PBEsol run on Co2FeIn (space group Immm) finished: atomic volume = 12.7 Å3/atom; vs lab value: Co2FeIn (Fm-3m): volume = 11.67 Å³/atom (diffraction)